Computed values

Calculations on Mg3ZnO4 (Pmm2) (+1.5% biaxial strain in the (010) plane) with HSE06@PBE yield a calculated smallest direct gap of 4.422 eV.
With DFT (PBEsol), we obtain for ZrTa3C4 (R-3m) a theoretical density of 12.50 g/cc, a mean nearest-neighbour (NN) spacing of 2.233 Å, an a of 3.174 Å, a cell length c of 31.16 Å and a mean bond length between the Ta site and its 6 nearest neighbours of 2.227 Å.
With r2SCAN meta-GGA, we obtain for In4PAsSb2 (R3m) (remark: doubtful: it includes the strain energy of another functional's geometry) a formation energy per atom of -0.3 eV/atom.
With DFT (PBEsol), we obtain for MgFeF4 (Cmmm) (-2.25% uniaxial strain along [001], other dimensions held) a mean nearest-neighbour (NN) spacing of 1.982 Å, a shortest Fe–X distance (X in the first shell) of 2.035 Å and a maximum first-shell Fe–neighbour separation r$_{max}$ of 2.073 Å.
Calculations on B6N5Sb (R32) with HSE06@PBE yield a calculated smallest direct gap of 1.593 eV.
Calculations on η-AuSn$_4$ (Ccce, orthorhombic) (under biaxial strain of +0.75% in the (010) plane) with DFT (PBEsol) yield an atomic volume of 25 A^3/atom. Experiment gives unstrained AuSn4 (Aea2) a volume of 24.84 Å³/atom (diffraction).
Calculations on rhombohedral Ni$_3$TeO$_6$ (nickel orthotellurate) (R3, rhombohedral) with DFT-LDA yield a magnetic moment of 0.2 μB per atom.
Calculations on an atomically thin sheet of NiBr$_2$ (nickel bromide) (constrained to the NiCl$_2$ lattice) with DFT (PBE) yield a calculated band-gap energy of 0.6 eV.
Calculations on SnPbGe2 (R3m) (+1% uniaxial strain along [0001]) with revTPSS yield a density of states within about 0.2 eV of the Fermi energy of 0.118 states/eV per atom, a strain energy per atom of 0.661 meV atom⁻¹ and a σ (uniaxial, tension positive) of 0.673 GPa.
Calculations on monoclinic ordered Al$_2$S$_{1.5}$Se$_{1.5}$ (P2/m, monoclinic) with PBE+D3(BJ) (remark: doubtful) yield a directionally averaged hole effective mass (harmonic mean) of 0.462 m0.
Calculations on trigonal Cd$_2$AsI (P3m1, trigonal) with HSE06 hybrid DFT yield a calculated smallest direct gap of 0.526 eV.
With DFT (PBE), we obtain for monoclinic ordered W$_{0.25}$Mo$_{0.75}$S$_{1.5}$Se$_{0.5}$ (Cm, monoclinic) a directionally averaged hole effective mass (harmonic mean) of 0.804 m0.
With SevenNet-l3i5+D3(BJ) (machine-learned potential), we obtain for TaNbO5 (Pmm2) (-1% biaxial strain in the (001) plane) a strain energy per atom of 2.471 meV atom⁻¹ and an average in-plane stress (tensile positive) of -3.106 GPa.
Calculations on trigonal ordered ZnS$_{0.75}$Te$_{0.25}$ (P3m1, trigonal) with DFT (PBEsol) yield a lowest ω$_{opt}$(Γ) (< 0 if imaginary) of 35.05 cm-1.
Calculations on HfZrTi2O8 (Pmm2) (+1.2% uniaxial strain along [001]) with MACE-MPA-0+D3(BJ) (machine-learned potential) yield a strain energy per atom of 0.705 meV atom⁻¹ and a σ (uniaxial, tension positive) of 1.457 GPa.
With DFT (PBE), we obtain for cubic FeCoNi$_2$ (F$\bar{4}$3m, cubic) a formation energy per atom of 0.0 eV/atom.
With DFT (PBE), we obtain for orthorhombic SnBi (Cmce, orthorhombic) (uniaxial strain ε = -1.5% along [010]) an a of 11.43 Å, a length of lattice vector b of 6.386 Å, a cell length c of 6.600 Å, a theoretical density of 9.035 g/cc, a mean nearest-neighbour (NN) spacing of 3.224 Å and a shortest Sn–X distance (X in the first shell) of 3.119 Å.
With SCAN, we obtain for an atomically thin sheet of CdGeCl$_6$ an EA of 5.2 eV.
With MACE-MPA-0 (machine-learned potential), we obtain for titanium dioxide (anatase) (remark: doubtful) a total energy with respect to the Pnma structure of 5.36 meV atom⁻¹.
With PBE+U, we obtain for monoclinic Sr$_3$MnRhO$_6$ (C2/c, monoclinic) an atomic volume of 14 A^3/atom.
Calculations on fluorite-type germanium dioxide (at 6 GPa) with rigid-ion Morse (force field) yield an enthalpy difference with respect to the P6222 structure of 430.6 meV atom⁻¹.
Calculations on monoclinic ordered Sn$_{0.5}$Si$_{0.5}$O$_2$ (P2$_1$, monoclinic) (shear strain of +3.6% between the [100] and [010] directions) with RPBE yield an electron effective mass m* of 0.58 m0.
With MACE-MPA-0 (machine-learned potential), we obtain for trigonal ordered Sn$_{0.5}$Si$_{0.5}$C (P3m1, trigonal) (under biaxial strain of +2.4% in the (0001) plane) an atomic volume of 14 A^3/atom.
Calculations on tetragonal ordered In$_{0.5}$Ga$_{0.5}$N (P$\bar{4}$m2, tetragonal) (ε = +4.5% along [001], all other strain components zero) with SevenNet-l3i5 (machine-learned potential) yield a strain energy per atom of 17.08 meV atom⁻¹ and a σ (uniaxial, tension positive) of 8.707 GPa.
With PBE+U, we obtain for cubic K$_2$AgFeF$_6$ (Fm$\bar{3}$m, cubic) (uniaxial strain ε = +1% along [111]) (remark: not the ground state) a largest single-site spin moment (m$_{max}$) of 4.341 μ_B.
Calculations on monoclinic GeSn$_6$C (Pm, monoclinic) with DFT-LDA yield a density of states within about 0.2 eV of the Fermi energy of 0.222 states/eV per atom, a VRH shear modulus G of 26.12 GPa and an E$_{VRH}$ of 67.66 GPa.
With PBE0@PBE, we obtain for monoclinic RbOH (rubidium hydroxide) (P2$_1$/m, monoclinic) a calculated smallest direct gap of 5.769 eV.
Calculations on cubic ordered ZnTe$_{0.25}$Se$_{0.75}$ (P$\bar{4}$3m, cubic) (at 8 GPa) with DFT (PBE) yield a directionally averaged hole effective mass (harmonic mean) of 0.228 m0.
Calculations on hexagonal SiC (silicon carbide) (P$\bar{6}$m2, hexagonal) (ε = +2% along [1$\bar{1}$00], all other strain components zero) with DFT (PBEsol) (remark: doubtful) yield a directionally averaged hole effective mass (harmonic mean) of 0.717 m0. In experiments on unstrained SiC (α, hexagonal, P63mc), the hole mass is 1 m_e.
With r2SCAN meta-GGA, we obtain for orthorhombic HfWTi$_2$O$_8$ (Imm2, orthorhombic) (uniaxial strain ε = -0.8% along [010]) a maximum first-shell Ti–neighbour separation r$_{max}$ of 2.009 Å and an average transverse strain of 0.161 %.
With PET-MAD-S 1.6 (machine-learned potential), we obtain for monoclinic ordered Sc$_{0.8}$Al$_{0.1}$In$_{0.1}$N (P2/m, monoclinic) (under biaxial strain of +3% in the (001) plane) a strain energy per atom of 28.43 meV atom⁻¹ and an average in-plane stress (tensile positive) of 12.98 GPa.
Calculations on trigonal ordered SnS$_{1.5}$Se$_{0.5}$ (P3m1, trigonal) with PBE+D3(BJ) yield a formation energy per atom of -0.2 eV/atom.